Computed values

Calculations on ClHNa<sub>2</sub> (R-3m, no. 166) (-1.6% biaxial strain in the (0001) plane) with MACE-MPA-0 (machine-learned potential) yield a volume of 18.1 Å^3/atom. With rSCAN, we obtain for thortveitite-type In2Ge2O7 (C2/m) (at 6 GPa) a volume of 12.6 Å^3/atom. Experiment gives In2Ge2O7 (C2/m) at ambient pressure a volume of 12.54 Å³/atom (diffraction).